crystal & space group & system & method & remark & result & experiment \\
\hline
tetragonal RuNiAl2 & P4/mmm, tetragonal & (110) face, slab thickness = 8.4 Å & GGA-PBE & - & work function 4.8 eV & - \\
monoclinic TiPdSi2 & P21/m, monoclinic & (010) face, slab thickness = 7.0 Å & GGA-PBEsol & - & mean distance to the nearest neighbour 2.418 Å; distance between the film's outermost nuclei 5.647 Å; shortest distance between two atoms 2.318 Å & - \\
tetragonal CuZnS2 & P-4m2, tetragonal & In substituting for Zn (In_Zn), doped with 25% indium & GGA-PBEsol & doubtful & density of states within about 0.4 eV of the Fermi level 0.538 states/eV per atom & - \\
trigonal WMoSTe3 & P3m1, trigonal & neutral S antisite on the W site (S_W), supercell of 24 atoms & DFT-LDA & - & calculated gap between filled and empty levels 0.000 eV & - \\
rocksalt TiC & - & neutral vacant Ti site (Vac_Ti), supercell of 32 atoms & GGA-PBEsol & - & density of states within about 0.4 eV of the Fermi level 0.245 states/eV per atom & - \\
Ta2C & - & (10-10) slab, around 8 Å in thickness & GGA-PBE & - & density of states within about 0.2 eV of the Fermi level 0.857 states/eV per atom & - \\
tetragonal HfTiO4 & I41/amd, tetragonal & (110) face, slab thickness = 7.1 Å & GGA-PBEsol & - & ionization energy 7.5 eV & - \\
trigonal Nb8CN7 & P-3m1, trigonal & - & GGA-PBE & - & density of states within about 0.4 eV of the Fermi level 0.273 states/eV per atom; energy of mixing from NbN and NbC in the P63/mmc structure -13.87 meV/atom & - \\
CdI2-type MgI2 & P-3m1 & sheet, 4 layers & MACE-MPA-0+D3(BJ) (machine-learned potential) & - & cleavage energy 0.2 J/m2 & - \\
monoclinic Al8C3Si2Ge & Cm, monoclinic & - & GGA-PBE & - & density 2.811 g/cm³; mean distance to the nearest neighbour 2.160 Å; lattice constant a 18.99 Å; lattice constant b 3.157 Å; lattice constant c 7.546 Å; β of the conventional cell 96.16 ° & - \\
monoclinic Mg3WO6 & P21/c, monoclinic & - & r²SCAN & - & volume 10 Å³/atom & - \\
monoclinic Li2ZrO3 & C2/c & Zn substituting for Li (site 2 of 2), 1 in 12 & GGA-PBEsol & - & calculated widest gap near the Fermi level 3.689 eV; calculated gap between filled and empty levels 0.000 eV & undoped Li2ZrO3 (C2/c): smallest direct gap 5.5 eV (powder, UV-vis diffuse reflectance) \\
cubic Al4N3P & P-43m, cubic & neutral Ar interstitial defect (Ar_i), 64-atom cell, μi = μi(pure element) & r²SCAN & doubtful: the cells may differ in a second way, such as a distortion that only some of them made, so their differences needn't come from the stated change & defect formation energy 0.1 eV & - \\
orthorhombic CaZrS3 & Pnma, orthorhombic & Se substituting for S (Se_S) (next to 2 Zr), 1/24 substitution & r²SCAN & doubtful: it includes the strain energy of another functional's geometry & substitution energy 0.5 eV & - \\
SiSSe & P1 & P substituting for Se (site 1 of 4), 25% P & MS2 & - & net spin moment of the cell 1 μB; largest spin moment on one atom 0.270 μB & - \\
InAlN2 & P3m1 & (11-20) surface, 8.3 Å film & GGA-PBE & - & ionization energy 5.3 eV & - \\
tetragonal LiLaBi2 & P4/nmm, tetragonal & (100) face, slab thickness = 6.8 Å & GGA-PBEsol & - & mean distance to the nearest neighbour 2.956 Å; distance between the film's outermost nuclei 4.790 Å; shortest distance between two atoms 2.680 Å & - \\
fcc Pd & - & (111) face, slab thickness = 8.9 Å & GGA-PBEsol & - & density of states within about 0.2 eV of the Fermi level 2.209 states/eV per atom & - \\
monoclinic HfZrSe2Te2 & P2/m, monoclinic & atomically thin sheet, 1 layer thick & revPBE & - & work function 4.8 eV & - \\
tetragonal Li2TaNbO6 & I4mm, tetragonal & - & GGA-PBE & doubtful & mean electron mass 0.51 m_e & - \\
monoclinic GeCSi6 & Cm, monoclinic & (010) face, slab thickness = 3.7 Å & MACE-MPA-0 (machine-learned potential) & - & surface energy 0.9 J/m2 & - \\
monoclinic CaMgTe4 & P21/c, monoclinic & - & SevenNet-0 (machine-learned potential) & - & volume 33 Å³/atom & - \\
trigonal TaNbCN & P3m1, trigonal & - & GGA-PBEsol & - & lattice constant a 2.977 Å; lattice constant c 5.701 Å & - \\
tetragonal BaO2 & - & (001) face, slab thickness = 13.7 Å & GGA-PBE & - & electron affinity 2.2 eV & - \\
Au & Fm-3m & (001) surface, 6.2 Å film & GGA-PBEsol & - & work function 5.3 eV & work function 5.47 eV (fcc, single crystal, (001) face) \\
tetragonal Th2Al & I4/mcm, tetragonal & (101) face, slab thickness = 11.2 Å & GGA-PBEsol & - & work function 3.3 eV & - \\
trigonal Mo2SSe2Te & P3m1, trigonal & P substituting for Te (P_Te) (site 2 of 2), 1/6 substitution & PBE+D3(BJ) & - & substitution energy 0.1 eV & - \\
rhombohedral Mg2TiGeO6 & R3, rhombohedral & neutral native Ge interstitial (Ge_i), 40-atom cell, μi = μi(pure element) & r²SCAN & - & defect formation energy 5.9 eV & - \\
BiF3 & Pnma & (010) surface, 10.8 Å film & HSE06@PBE & - & calculated band gap 6.1 eV & - \\
tetragonal SrNi2Ge2 & I4/mmm, tetragonal & - & GGA-PBE & - & volume 18 Å³/atom & - \\
trigonal ZnGeN2 & P3m1, trigonal & (11-20) face, slab thickness = 9.5 Å & GGA-PBE & - & ionization energy 5.1 eV & - \\
tetragonal RbLaAu4O8 & I-4, tetragonal & neutral vacant O site (Vac_O) (site 2 of 2), 28-atom cell, μi = μi(pure element) & MACE-MPA-0 (machine-learned potential) & - & defect formation energy 1.9 eV & - \\